DFT (LDA) gives In2Ti3N4 (P-3m1) a bulk modulus B of 156 GPa.
DFT-r2SCAN predicts that Ag3CrF6 (C2/c) has a bulk modulus B of 63 GPa.
DFT-r2SCAN gives KLiO (P4/nmm) a bulk modulus B of 44 GPa.
DFT-r2SCAN gives MgTe6O13 (R-3) a bulk modulus B of 47 GPa.
r²SCAN+rVV10 predicts that Cs4ZnSe3 (P213) has a bulk modulus B of 19 GPa.
DFT-r2SCAN gives A15 Mo3Si (Pm-3n) a bulk modulus B of 265 GPa.
r²SCAN+rVV10 gives half-Heusler TaIrSn a bulk modulus B of 203 GPa.
r²SCAN+rVV10 gives NiTe3 (Pnnm) a bulk modulus B of 45 GPa.
Experimentally, Mg2SiO4 (Fd-3m) has a bulk modulus of 184 GPa (single crystal, single-crystal X-ray compression). DFT-r2SCAN predicts that Mg2SiO4 (Fd-3m) has a bulk modulus B of 192 GPa.
DFT-r2SCAN predicts that Re3Co (Pmmn) has a bulk modulus B of 354 GPa.
r²SCAN+D4 gives FrLiAl4Sb2Te4 (P1) a bulk modulus B of 36 GPa.
DFT-PBEsol predicts that Zr7RhCdIn (P4/mmm) has a bulk modulus B of 111 GPa.
r²SCAN+rVV10 gives GdCuHg30Se8S24 (Cm) a bulk modulus B of 55 GPa.
DFT-r2SCAN predicts that Tl4WO5 (I4) has a bulk modulus B of 42 GPa.
DFT-r2SCAN predicts that NaUO3 (Pnma) has a bulk modulus B of 92 GPa.
DFT-r2SCAN predicts that Ca10Al3Ti4Ta3Si10O50 (P-1) has a bulk modulus B of 133 GPa.